Calculated properties

SevenNet-0 (machine-learned potential) run on CsKO2Cl [Cm] finished: K0 = 13 GPa
HSE run on NiAs-type titanium monosulfide, (10-10) plane strained biaxially by -2.4% (remark: without LO-TO splitting) finished: highest-frequency Γ mode without LO–TO splitting = 380 cm^-1
PET-MAD-S 1.6 (machine-learned potential) run on VRuGe [P-6m2] finished: cell volume per atom = 14.0 A^3/atom
optB88-vdW run on TaMoIrPt [Pmmm] finished: E_f = -0.52 eV atom⁻¹
r²SCAN run on Cs2PtF4Cl2 [I4/mmm], uniaxially strained by +2% along [001] finished: E(ε) − E(0) = 0.473 meV/atom, applied uniaxial stress (σ > 0 for tension) = 0.318 GPa
LDA run on Cs4SnPbSb4 [I222] finished: cell volume per atom = 44.6 A^3/atom
SCAN run on MgSc2CSn [P4/mmm] finished: density of states N(E) averaged over approximately EF ± 0.2 eV = 0.117 states/eV per atom
HSE run on NiAs-type SnCu [P63/mmc], (10-10) plane strained biaxially by -2.4% (remark: doubtful) finished: E(ε) − E(0) = 9.496 meV/atom
r2SCAN+D3(BJ) run on CdTiO3 [R3c] finished: lowest zone-center optical phonon frequency (negative if imaginary) = 98.16 cm^-1, direction-averaged optical dielectric constant = 5.746, directionally averaged long-wavelength refractive index = 2.397, birefringence (ne − no) = -0.148
DD-r2SCANH run on CsKPdH2 [I4mm] finished: calculated energy gap = 2.30 eV
HSE run on Cd6S2Se3Te [P3m1] finished: calculated minimum direct band gap = 0.839 eV
HSE run on PbBr2 [P42/mnm] finished: cell volume per atom = 38.9 A^3/atom [experimental value: PbBr2 (Pnma): volume 30.32 Å³/atom (diffraction)]